When Ga6As (R-3m) is calculated with DFT (r2SCAN), the volume is 23 Å³ per atom.

We ran DFT (r2SCAN) on Zr6PdZn (Pm-3, #200) and found that its volume is 21 Å³ per atom.

We ran r2SCAN, with HSE06's ε∞ on SrMnTeO6 (P312) and found that its highest vibration at Γ, with the longitudinal shift is 729 cm⁻¹ and its static birefringence is 0.829.

When CaMgS2 (R-3m, #166) is calculated with derived from AMSET without the carriers' screening of phonons (r2SCAN's bands fitted to HSE06's, with spin-orbit coupling), and from the phonons' Boltzmann equation (r2SCAN+rVV10), the peak figure of merit with electrons at 900 K for the lattice scaled from 300 K is 0.258.

When Bi6IrO12 (R-3, #148) is calculated with DFT (PBEsol), the bulk modulus is 107 GPa.

When Ni4Ta2O9 (P-3c1, #165) is calculated with DFT (r2SCAN), the bulk modulus is 195 GPa.

When Ti4C3N (R-3m, #166) is calculated with r2SCAN, from the optical spectrum, the plasma energy of the free electrons is 4.45 eV.

When ScTi2N3 (C2/m, #12) is calculated with DFT (r2SCAN), the magnetic moment is 0.0 μB per atom.

When In4SbTe3 (I4/mmm) is calculated with linear response in LDA, the largest Stoner factor is 0.23.

We ran vdW-DF3-opt2 on 1T-titanium ditelluride (P-3m1, #164) and found that its volume is 26 Å³ per atom. In the lab, TiTe2 (P-3m1) shows a volume of 26.76 Å³/atom (diffraction).

When ordered Sn0.5Ge0.25Si0.25(001) surface (I-42d, #122) is calculated with DFT (r2SCAN) (remark: may be polar), the surface energy is 0.9 J/m².

We ran rev-vdW-DF2 on Nd2Cu2Hg (Cmmm, #65) (remark: 4f levels left out) and found that its theoretical band gap is 0.0 eV.

We ran Boltzmann equation in r2SCAN on AlSiP (R3m) and found that its share of the lattice thermal conductivity that is tunnelling between modes at 300 K by the Boltzmann equation in r2SCAN is 0.12 %, its ratio of the best direction's lattice thermal conductivity to the worst's at 300 K by the Boltzmann equation in r2SCAN is 1.31, its lattice thermal conductivity in its worst direction at 300 K by the Boltzmann equation in r2SCAN is 68.78 W/(m K), its mean width of the phonons, as a share of their frequency, at 300 K by the Boltzmann equation in r2SCAN is 0.30 % and its mean lattice thermal conductivity in r2SCAN at 300 K is 83.02 W/(m K).

When hexagonal zinc metatitanate is calculated with hybrid DFT (HSE06), the lattice thermal conductivity in its best direction at 300 K by the Boltzmann equation in HSE06 is 5.99 W/(m K).

We ran DFT (r2SCAN) on Ba3In2P4 (C2/c, #15) and found that its formation energy is -1.0 eV per atom.

We ran DFT (r2SCAN) on L21 Co2FeAl and found that its formation energy is -0.4 eV per atom. When Co2FeAl (alloy, Pm-3m) is measured, the formation enthalpy is -90 kJ/mol (298 K, high-temperature direct synthesis calorimetry).

We ran DFT (r2SCAN) on Ba6CeO8 (Fm-3m, #225) and found that its formation energy is -3.0 eV per atom.

When Cs2Bi2O5(130) surface (Imma, #74) is calculated with DFT (r2SCAN) (remark: perhaps lowered by a distortion), the surface energy is 0.3 J/m².

We ran DFT (PBEsol) on Mg3NiO4 (Pm-3m) (temperature: 300, grain: 20) (remark: without scattering by spins) and found that its lattice thermal conductivity in its best direction at 300 K by the Boltzmann equation in PBEsol is 33.92 W/(m K), its mean lattice thermal conductivity with one isotope of each element at 300 K by the Boltzmann equation in PBEsol is 35.97 W/(m K), its lattice thermal conductivity along a at 300 K by the Boltzmann equation in PBEsol is 33.92 W/(m K), its lattice thermal conductivity along b at 300 K by the Boltzmann equation in PBEsol is 33.92 W/(m K) and its lattice thermal conductivity along c at 300 K by the Boltzmann equation in PBEsol is 33.92 W/(m K).

When Ga2Se5 (C2/c) is calculated with DFT (r2SCAN), the shear modulus is 10 GPa and the Young's modulus is 23 GPa.

When CaPd2Au4 (I4/mmm, #139) is calculated with DFT (r2SCAN), the formation energy is -0.5 eV per atom.

When iron(II) dithionate (P-1, #2) is calculated with r2SCAN+U, the bulk modulus is 34 GPa.

When Ca2YAu3 (Cmmm, #65) is calculated with r2SCAN+rVV10, the bulk modulus is 70 GPa.

When orthorhombic hydrogen chloride(010) surface is calculated with r2SCAN+rVV10, the surface energy is 0.1 J/m².